Q: What does evGW@r²SCAN give for TlBiCl₆ in R3̄m?
A: The calculated E_gap is 3.68 eV.

Q: What does DFT (LDA) give for cotunnite-type tin dichloride (initial structure: Pnma)?
A: The calculated E_gap is 2.85 eV.
Experimentally, it has a band gap of 3.9 eV.

Q: What does DFT-PBEsol give for PbVO3 in P21/m (spins alternating (010) planes)?
A: The highest spin magnetic moment among all atomic sites is 0.697 μ_B and the ΔE with respect to the FM-initialized state is 20.46 meV per V atom.

Q: What does DFT-PBEsol give for LuCoC2 in P4/nmm?
A: The calculated E_gap is 0.00 eV.
Experimentally, LuCoC2 (Amm2) has a band gap of 0 eV (a metal, no gap).

Task: estimate the DFT-HSE06 result for Zr4Pt4SiGe3 in Pm.
Answer: mean atomic volume 16.8 Å³/atom

Task: estimate the PET-MAD-S 1.6 (machine-learned potential) result for Ag₂PdO₂ in Immm (+2% isotropic strain within the (010) plane).
Answer: lowest q = 0 optical phonon frequency ν_opt (minus sign if imaginary) 41.97 1/cm

Q: What does PET-OMAD-S (machine-learned potential) give for AgHSe in Cc?
A: The heat of formation is -0.02 eV atom⁻¹.

Q: What does HSE12s give for LaHfPO6 in P312?
A: The CBM effective mass is 0.61 m_e.

Q: What does DFT-r2SCAN give for GeBi2S2Te2 in Pmm2 (at 0.5 GPa)?
A: The mean atomic volume is 30.5 Å³/atom.

Q: What does r²SCAN+D3(BJ) give for C₆H₂B₂Cl₂O₄ in P1̄ (at p = 2 GPa)?
A: The lattice parameter a is 4.166 Å, the b lattice parameter is 6.537 Å, the lattice constant c is 7.187 Å, the density ρ is 2.110 g/cm^3, the mean nearest-neighbor separation is 1.345 Å and the shortest B–X distance (X in the first shell) is 1.377 Å.
When C6H2B2Cl2O4 (P-1) is measured, a = 4.411, b = 6.761, c = 7.515 Å (100 K, diffraction, on the paper's own axes).

Q: What does DFT-PBEsol give for NbWRu₂Ni₄Si₁₀ in C2 (at p = 1.5 GPa)?
A: The average DOS within approximately ±0.4 eV of the Fermi level is 0.288 states/eV per atom.

Task: estimate the PET-OMAD-S (machine-learned potential) result for SrN₆ in P2₁/m (+1.5% strain along [100], no Poisson relaxation).
Answer: E_strained − E_unstrained 0.795 meV per atom and σ_uniaxial (tensile > 0) 1.167 GPa

Task: estimate the DFT-r2SCAN result for ScGa₂ in Cmcm.
Answer: mean atomic volume 18.4 Å³/atom
In the lab, ScGa2 (Imma) shows a volume of 18.06 Å³/atom (diffraction).

Task: estimate the DFT (LDA) result for Ag₂AuCu₅ in Amm2.
Answer: mean atomic volume 13.0 Å³/atom

Task: estimate the HSE06+D3(BJ) result for C₂Br₃N in P2₁/c (at p = 1.5 GPa) (remark: doubtful).
Answer: hole effective mass (harmonic mean over directions) 2.148 m_e

Q: What does MACE-MPA-0 (machine-learned potential) give for WCu₃Ni₄ in I4/mmm?
A: The K0 is 173 GPa.

Q: What does DFT-r2SCAN give for CoPdSi₄ in R3̄m?
A: The density ρ is 5.475 g/cm^3, the mean nearest-neighbor separation is 2.316 Å, the lattice parameter a is 3.858 Å, the lattice constant c is 19.61 Å and the Co-site bond length averaged over the 8 nearest neighbours is 2.320 Å.

Q: What does DFT-r2SCAN give for Rh₄Pd₅ in I4/mmm?
A: The mean atomic volume is 14.4 Å³/atom.

Q: What does BLYP give for In4Ga2Sb3As3 in P-4m2?
A: The mean atomic volume is 33.3 Å³/atom.

Q: What does rigid-ion Morse (force field) give for SnSiGeO6 in P1?
A: The mean atomic volume is 16.2 Å³/atom.

Q: What does r²SCAN+rVV10 give for KNiSbBr₂Cl₄ in C2?
A: The mean atomic volume is 29.0 Å³/atom.

Task: estimate the DFT-PBEsol result for Mg₂Hg₃S₄Se in I4̄m2.
Answer: CBM effective mass 0.08 m_e

Q: What does CAM-B3LYP give for CaGaF5 in C2/m?
A: The calculated E_gap is 11.61 eV.

Q: What does DFT-PBEsol give for TiTa4Co5 in P4/mmm (remark: without LO-TO splitting)?
A: The highest phonon wavenumber at q = 0 (without LO–TO splitting) is 283 1/cm.